First-principles data

Calculations on the TiSi2-type RuAl2(001)/trigonal CaO2H2(0001) heterojunction with r2SCAN+rVV10 with HSE06 band edges yield a hole barrier from RuAl2 into CaO2H2 of 2.45 eV and an electron barrier from CaO2H2 into RuAl2 of -3.10 eV.

Calculations on tetragonal Nb5Se4(100) grown on rhombohedral GaF3(10-14) with r2SCAN+rVV10 yield a shortest distance across the interface of 2.25 Å and a dipole-induced potential shift at the interface of -2.33 eV.

With r2SCAN+rVV10 with HSE06 band edges, we obtain for the rhombohedral CuAlO2(01-12)/rock-salt NiO(100) heterojunction a hole barrier from CuAlO2 into NiO of 1.16 eV and an electron barrier from NiO into CuAlO2 of 0.0278 eV.

Calculations on Im-3m Na(110) on C2/m Pt3Si(11-1), fit 3 with r2SCAN+rVV10 yield an interface separation energy of 1.80 J m-2, a shortest distance across the interface of 2.74 Å and a work function difference (Na minus Pt3Si) of -2.47 eV.

With r2SCAN+rVV10, we obtain for tetragonal V8N(100) grown on tetragonal CuGaTe2(110) (remark: this method failed a lab check: work of separation) an interface separation energy of 2.61 J m-2.

Calculations on a cubic ScPt3(100)/rhombohedral Th3N4(0001) stack with r2SCAN+rVV10 with HSE06 band edges (remark: this method failed a lab check: a barrier's change between two metals on one substrate) yield a Φ_Bn of 1.51 eV and a Φ_Bp of 0.727 eV.

Calculations on the In(101)–zircon-type HfSiO4(101) interface with r2SCAN+rVV10 with HSE06 band edges yield a Φ_Bn of 2.91 eV.

Calculations on cubic AuZn(110) grown on orthorhombic InS(100), coincidence cell 2 with r2SCAN+rVV10 yield a shortest distance across the interface of 2.32 Å and a dipole-induced potential shift at the interface of -0.647 eV.

With r2SCAN+rVV10, we obtain for WC-type MoP(10-10) grown on orthorhombic Sb2Se3(100) (remark: this method failed a lab check: work of separation) an interface separation energy of 0.334 J m-2.

With r2SCAN+rVV10 with HSE06 band edges, we obtain for the cubic CsAu(110)/cubic BaSnO3(100) heterojunction, coincidence cell 3 a hole barrier from CsAu into BaSnO3 of 1.62 eV and an electron barrier from BaSnO3 into CsAu of 0.109 eV.

Calculations on the Al0.1875In0.8125As–In0.6875Al0.25Ga0.0625As0.9375P0.0625 heterointerface, (001) orientation, at the in-plane lattice constant of InP with HSE06 + SOC yield an electron barrier from Al0.1875In0.8125As into In0.6875Al0.25Ga0.0625As0.9375P0.0625 of 0.126 eV, a hole barrier from Al0.1875In0.8125As into In0.6875Al0.25Ga0.0625As0.9375P0.0625 of 0.0953 eV, a calculated E_g(Al0.1875In0.8125As) of 0.751 eV and a calculated E_g(In0.6875Al0.25Ga0.0625As0.9375P0.0625) of 0.972 eV.

Calculations on CrGe2 (#139) with r2SCAN yield an E_f of 0.21 eV/atom.

With r2SCAN+rVV10, we obtain for bcc Na(110) grown on hexagonal AlB2(0001) an interface separation energy of 1.86 J m-2, a shortest distance across the interface of 2.55 Å and a work function difference (Na minus AlB2) of -3.12 eV.

With a dielectric-dependent hybrid + SOC, we obtain for β-In0.5Ga1.5O3/β-Al0.25In0.25Ga1.5O3 on β-Al0.25In0.25Ga1.5O3(010) an electron barrier from β-In0.5Ga1.5O3 into β-Al0.25In0.25Ga1.5O3 of 0.462 eV, a calculated E_g(β-In0.5Ga1.5O3) of 4.46 eV and a calculated E_g(β-Al0.25In0.25Ga1.5O3) of 4.94 eV.

Calculations on cubic V3Sb(100) grown on orthorhombic GeS(001) with r2SCAN+rVV10 yield a shortest distance across the interface of 2.25 Å and a dipole-induced potential shift at the interface of -0.970 eV.

Calculations on GeS on HfSe3 with r2SCAN+rVV10 yield an interface binding energy of 16.8 meV/Å^2, an interlayer spacing of 3.39 Å and an interface dipole (ID) of 0.0746 eV.

With r2SCAN+rVV10 with HSE06 band edges, we obtain for a fcc Pt(111)/orthorhombic LiB3O5(100) stack (remark: this method failed a lab check: a barrier's change between two metals on one substrate) a Φ_Bn of 3.32 eV and a Φ_Bp of 5.10 eV.

With r2SCAN, we obtain for fcc Th a magnetic moment per atom of 0.00 Bohr magnetons per atom.

Calculations on CrSc2C3 (#55) with r2SCAN yield a cell volume per atom of 11.1 Å3/atom. In the lab, it shows a volume of 11.17 Å³/atom (diffraction).

Calculations on Fm-3m Cu(110) on F-43m ScNiBi(110) with r2SCAN+rVV10 yield a shortest distance across the interface of 2.47 Å and a dipole-induced potential shift at the interface of 0.589 eV.

With r2SCAN+rVV10, we obtain for cubic CdSe(110) grown on cubic GeTe(100) an interface separation energy of 0.469 J m-2, a shortest distance across the interface of 2.71 Å and a dipole-induced potential shift at the interface of 0.343 eV.

With r2SCAN+rVV10, we obtain for cubic YB12(111) grown on X1-La2SiO5(010) a shortest distance across the interface of 1.38 Å and a dipole-induced potential shift at the interface of 1.32 eV.

With r2SCAN+rVV10, we obtain for rhombohedral NaTmS2(0001) grown on hexagonal YCuO2(10-10) an interface separation energy of 0.376 J m-2, a shortest distance across the interface of 2.24 Å and a dipole-induced potential shift at the interface of -0.528 eV.

Calculations on fcc Ag(111) grown on rhombohedral RbSmSe2(10-14), coincidence cell 2 with r2SCAN+rVV10 yield a shortest distance across the interface of 2.78 Å and a dipole-induced potential shift at the interface of 1.46 eV.